Calculated properties

Task: estimate the PET-MAD-S 1.6 (machine-learned potential) result for Ta2VSi6 [C222, No. 21].
Answer: volume 14 Å³ per atom

Q: What does Buckingham (force field) give for TiO2 [Pnma, No. 62]?
A: The volume is 17 Å³ per atom.
When TiO2 (P42/mnm) is measured, the volume is 10.41 Å³/atom (diffraction).

Task: estimate the PBE result for TiIrO3 [R3c, No. 161].
Answer: volume 11 Å³ per atom

Task: estimate the PBEsol result for CSi3 [C2/m, No. 12].
Answer: volume 15 Å³ per atom

Task: estimate the WC result for KMgZn3AsO3 [Amm2, No. 38].
Answer: volume 17 Å³ per atom

Task: estimate the PBE result for ScNbO4 [I41/a].
Answer: volume 11 Å³ per atom

Q: What does PET-OMat-S+D3(BJ) (machine-learned potential) give for ordered InTe0.5Se0.5 [Cm, No. 8]?
A: The volume is 32 Å³ per atom.

Q: What does PBEsol give for δ′-Ti2N?
A: The volume is 12 Å³ per atom.
When it is measured, the volume is 12.58 Å³/atom (diffraction).